DFT results

GGA-PBE predicts that NiFeMn (space group I4mm, #107) (remark: not the ground state) has a density of states within about 0.2 eV of the Fermi level of 1.383 states/eV per atom, a mean Fermi velocity of 2.267 10⁵ m/s, a spin polarisation near the Fermi level of 46.99 % and a largest spin moment on one atom of 2.234 μB.

Experimentally, CaCN2 (R-3m) has a highest zone-centre phonon of 2031 cm⁻¹ (powder, IR absorption). GGA-PBE gives CaCN₂ (space group R3̄m, #166) (remark: without LO-TO splitting) a highest zone-center phonon of 2050 cm⁻¹.

GGA-PBEsol predicts that Sn4S7Se (space group P3m1) (remark: doubtful: it includes the strain energy of another functional's geometry) has a formation energy of -0.43 eV per atom.

rev-vdW-DF2 predicts that MnSnN2 (space group P3m1) (-0.75% biaxial strain in the (0001) plane) has a density of states within about 0.2 eV of the Fermi level of 0.445 states/eV per atom, a spin polarisation near the Fermi level of -23.74 %, a largest spin moment on one atom of 2.135 μB, an energy relative to the unstrained cell of 1.576 meV/atom and a mean in-plane stress, positive in tension of -1.873 GPa.

r2SCAN meta-GGA predicts that ordered FeSe₀.₅Te₀.₅ (space group P4mm, #99) (remark: doubtful: it includes the strain energy of another functional's geometry) has a formation energy of -0.12 eV per atom.

rSCAN gives LaFe3B4O12 (space group R32) (+0.75% biaxial strain in the (0001) plane) (remark: not the ground state) a largest spin moment on one atom of 4.186 μB.

GGA-PBE gives Pd₆MoZr (space group Pmm2, #25) a calculated band gap of 0.00 eV.

GGA-PBEsol gives SnPtBi₂O₆ (space group R3̄, #148) a volume of 14.3 Å³ per atom.

r2SCAN meta-GGA gives Ca₂PH (space group P6̄m2, #187) (external pressure of 6 GPa) a volume of 23.8 Å³ per atom.

GGA-PBEsol predicts that Y2C3 (space group I-43d) has a volume of 13.5 Å³ per atom.

PET-OMat-S (machine-learned potential) predicts that TiZrHfN₃ (space group P3m1, #156) (under biaxial strain of -1.5% in the (0001) plane) has an energy relative to the unstrained cell of 6.711 meV/atom and a mean in-plane stress, positive in tension of -6.489 GPa.

GGA-PBE predicts that Ti₂SnPb₃O₉ (space group P3̄m1, #164) (remark: doubtful) has a density of 8.281 g/cm³, a lattice constant c of 7.028 Å and a mean distance from the Sn site to its 6 nearest neighbours of 2.073 Å.

PET-OMAD-S (machine-learned potential) predicts that SnNbC₂ (space group R3m, #160) has a formation energy of 0.54 eV per atom.

SevenNet-l3i5+D3(BJ) (machine-learned potential) gives NaLiAl2O4 (space group C2/m) (+2.4% shear strain between [001] and [010]) a lowest optical phonon at the zone centre (negative if imaginary) of 204.6 cm⁻¹.

MACE-MPA-0 (machine-learned potential) gives Nb3Cr2N5 (space group C2/m) a lowest optical phonon at the zone centre (negative if imaginary) of -61.31 cm⁻¹.

SCAN predicts that La2TiInO6 (space group R-3) has a largest spin moment on one atom of 0.776 μB.

RPBE predicts that Hg₄Cd₄S₇Se (space group Pm, #6) (under biaxial strain of -0.5% in the (001) plane) has an energy relative to the unstrained cell of 0.312 meV/atom and a mean in-plane stress, positive in tension of -0.365 GPa.

GGA-PBE predicts that SnHfO3 (space group Pm-3m) has a hole mass (harmonic mean over directions) of 0.381 m_e.

r2SCAN meta-GGA predicts that ZnK₄P₂ (space group C222₁, #20) has a density of 2.146 g/cm³, a mean distance to the nearest neighbour of 2.846 Å, a lattice constant a of 5.701 Å, a lattice constant b of 9.757 Å, a lattice constant c of 15.79 Å and a mean distance from the P site to its first shell of neighbours of 2.189 Å.

PET-OMat-S (machine-learned potential) gives Ti₃WC₄ (space group R3̄m, #166) (under biaxial strain of -1% in the (0001) plane) a volume of 10.1 Å³ per atom.

GGA-PBE gives PdCrGe (space group Pnma, #62) a magnetic moment of 0.00 μB per atom.

r2SCAN meta-GGA predicts that AlInZnO₄ (space group Imma, #74) (shear strain of +3.38% between the [100] and [001] directions) has a mean distance to the nearest neighbour of 1.967 Å, a shortest distance from In to its first shell of neighbours of 2.119 Å and a longest distance from In to its first shell of neighbours of 2.163 Å.

PBE+D3(BJ) predicts that Pb₂CO₂ (space group I4̄m2, #119) (remark: without LO-TO splitting) has a highest zone-center phonon of 535 cm⁻¹.

GGA-PBE gives ordered Si₀.₅Sn₀.₅ (space group P3̄m1, #164) a bulk modulus of 50 GPa.